{"compound": "Hg3CdS4", "space_group": "R3m", "method": "r2SCAN", "volume [Å³/atom]": 26.0}
{"compound": "Ga3NiSc3Ge2", "space_group": "P-62m", "method": "HSE12s", "volume [Å³/atom]": 16.8}
{"compound": "NbW3S4Se4", "space_group": "P-6m2", "system": "-2% biaxial strain in the (0001) plane", "method": "r2SCAN+D3(BJ)", "volume [Å³/atom]": 18.9}
{"compound": "ScB12", "space_group": "Fm-3m", "system": "at a pressure of 1.5 GPa", "method": "r2SCAN", "volume [Å³/atom]": 7.8, "experimental value": "ScB12 (Fm-3m) at ambient pressure: volume 7.80 Å³/atom (diffraction)"}
{"compound": "Si2GeO6", "space_group": "C2", "method": "SevenNet-l3i5 (machine-learned potential)", "volume [Å³/atom]": 13.6}
{"compound": "Zn7MgO8", "space_group": "Cm", "system": "(100)-plane biaxial strain: -0.8%", "method": "r2SCAN", "volume [Å³/atom]": 11.8}
{"compound": "C20H10N4O2", "space_group": "P-1", "system": "at a pressure of 3 GPa", "method": "rVV10", "volume [Å³/atom]": 8.8, "experimental value": "C20H10N4O2 (P-1) at ambient pressure: volume 10.30 Å³/atom (296 K, diffraction)"}
{"compound": "PdFe", "space_group": "R-3m", "method": "PBEsol", "volume [Å³/atom]": 13.2}
{"compound": "RhReHf2", "space_group": "P4/mmm", "method": "r2SCAN", "volume [Å³/atom]": 17.2}
{"compound": "C4H2N4S4", "space_group": "C2/c", "system": "at a pressure of 1.5 GPa", "method": "r2SCAN+D3(BJ)", "volume [Å³/atom]": 13.1, "experimental value": "C4H2N4S4 (C2/c) at ambient pressure: volume 15.05 Å³/atom (291 K, diffraction)"}
{"compound": "Al6AgCoRu2", "space_group": "Amm2", "system": "at a pressure of 5 GPa", "method": "PET-OMAD-S (machine-learned potential)", "volume [Å³/atom]": 13.3}
{"compound": "Mn2B", "space_group": "I4/mcm", "system": "(001)-plane biaxial strain: -1.5%", "method": "PBEsol", "volume [Å³/atom]": 8.4, "experimental value": "unstrained Mn2B (I4/mcm): volume 9.29 Å³/atom (diffraction)"}
{"compound": "CoHfSi", "space_group": "Pnma", "system": "(001)-plane biaxial strain: +2.4%", "method": "PET-OMat-S (machine-learned potential)", "volume [Å³/atom]": 14.8}
{"compound": "InNaCs2Cl6", "space_group": "Fm-3m", "method": "r2SCAN", "volume [Å³/atom]": 29.6}
{"compound": "Ni3SnS4", "space_group": "P-43m", "method": "LDA", "volume [Å³/atom]": 15.8}
{"compound": "Cd3S2Se", "space_group": "R3m", "method": "r2SCAN", "volume [Å³/atom]": 26.5}